Calculated properties

CuPdCa$_{3}$ (P2$_{1}$/m) | GAM (remark: doubtful: it includes the strain energy of another functional's geometry) | ΔH$_{f}$: -0.13 eV/atom
VNi3 (P63/mmc) | r²SCAN-L (remark: doubtful: it includes the strain energy of another functional's geometry) | ΔH$_{f}$: -0.21 eV/atom
BaMgAg (I4/mmm) | N12 | ΔH$_{f}$: -0.10 eV/atom
SrH$_{4}$N$_{2}$ (I4$_{1}$/amd) | DFT-LDA (remark: doubtful: it includes the strain energy of another functional's geometry) | ΔH$_{f}$: -0.90 eV/atom [experimental value: formation enthalpy = -83.2 kcal/mol (298 K)]
Mo$_{4}$Ta$_{2}$C$_{5}$ (P1) | SOGGA (remark: doubtful: it includes the strain energy of another functional's geometry) | ΔH$_{f}$: -0.26 eV/atom
Nb2ReWSe8 (Cm) | HSE06+D3(BJ) (remark: doubtful: it includes the strain energy of another functional's geometry) | ΔH$_{f}$: -0.79 eV/atom
Ba4La4Sb3As (Amm2) | r2SCAN meta-GGA | ΔH$_{f}$: -1.08 eV/atom
CuAg$_{2}$Mg (I$\bar{4}$m2) | r2SCAN meta-GGA | ΔH$_{f}$: -0.05 eV/atom
NbGdO$_{4}$ (C2/c) | SevenNet-0 (machine-learned potential) | ΔH$_{f}$: -3.11 eV/atom
GdY3C8 (Immm) | MACE-MPA-0 (machine-learned potential) | ΔH$_{f}$: -0.28 eV/atom
K$_{4}$IBrCl$_{2}$F$_{4}$ (Amm2) | DFT (PBEsol) | ΔH$_{f}$: -1.89 eV/atom
ZrBaO$_{3}$ (R$\bar{3}$) | HSE06 hybrid DFT | ΔH$_{f}$: -3.37 eV/atom [experimental value: ZrBaO3 (Pm-3m): formation enthalpy = -1780 kJ/mol (298 K, Barin's thermochemical tables)]
Zr$_{2}$Te$_{3}$Se (Cm) | DFT (PBEsol) | ΔH$_{f}$: -1.00 eV/atom
Ag2SnSe3 (Fdd2) | HSE06 hybrid DFT (remark: doubtful: it includes the strain energy of another functional's geometry) | ΔH$_{f}$: -0.31 eV/atom
TaMo4S10 (Cm), sheet, 1 layer | SG4 (remark: doubtful: it includes the strain energy of another functional's geometry) | ΔH$_{f}$: -0.96 eV/atom
Rh$_{5}$FeMg$_{4}$ (P4/mmm) | HSE06 hybrid DFT (remark: doubtful: it includes the strain energy of another functional's geometry) | ΔH$_{f}$: -0.62 eV/atom
WRhPt (Imm2) | HSE06 hybrid DFT (remark: doubtful: it includes the strain energy of another functional's geometry) | ΔH$_{f}$: -0.37 eV/atom
RuLaGe (P4/nmm) | r2SCAN meta-GGA | ΔH$_{f}$: -0.75 eV/atom
RuSrSb$_{2}$ (P4/nmm) | DFT (PBEsol) | ΔH$_{f}$: -0.53 eV/atom
Ca2La2AlGaS8 (Pm) | HSE06 hybrid DFT | ΔH$_{f}$: -1.83 eV/atom
GaAl$_{3}$Ni$_{8}$Ti$_{2}$Sc$_{2}$ (Cm) | HSE06 hybrid DFT (remark: doubtful: it includes the strain energy of another functional's geometry) | ΔH$_{f}$: -0.58 eV/atom
Ag$_{5}$Sc (F$\bar{4}$3m) | r2SCAN meta-GGA | ΔH$_{f}$: -0.04 eV/atom
Ta$_{5}$Sb$_{4}$ (I4/m) | PET-OMat-S (machine-learned potential) | ΔH$_{f}$: -0.13 eV/atom
ZnZrHf$_{2}$P (Cmc2$_{1}$) | BLYP (remark: doubtful: it includes the strain energy of another functional's geometry) | ΔH$_{f}$: -0.51 eV/atom
BiSbSTe$_{2}$, freestanding sheet | r²SCAN+SOC (remark: doubtful: it includes the strain energy of another functional's geometry) | ΔH$_{f}$: -0.19 eV/atom
V3Mo2Ru (P4/mmm) | r²SCAN+SOC (remark: doubtful: it includes the strain energy of another functional's geometry) | ΔH$_{f}$: -0.24 eV/atom
Sc$_{2}$Te$_{3}$ (R$\bar{3}$) | r²SCAN+SOC (remark: doubtful: it includes the strain energy of another functional's geometry) | ΔH$_{f}$: -1.45 eV/atom
Cs$_{2}$O$_{8}$IBr (I$\bar{4}$m2) | MACE-MPA-0 (machine-learned potential) | ΔH$_{f}$: -0.77 eV/atom
In$_{4}$IrSc$_{5}$ (P4/mmm) | HSE06 hybrid DFT (remark: doubtful: it includes the strain energy of another functional's geometry) | ΔH$_{f}$: -0.67 eV/atom
Fe3Co2Pt4 (C2/m) | BLYP (remark: doubtful: it includes the strain energy of another functional's geometry) | ΔH$_{f}$: -0.09 eV/atom
NbW3Ni4Ge4 (Pm) | r2SCAN meta-GGA | ΔH$_{f}$: -0.15 eV/atom
C40 WSi$_{2}$ | DFT (PBEsol) | ΔH$_{f}$: -0.37 eV/atom [experimental value: WSi2 (tetragonal, I4/mmm): formation enthalpy = -22.4 kcal/mol]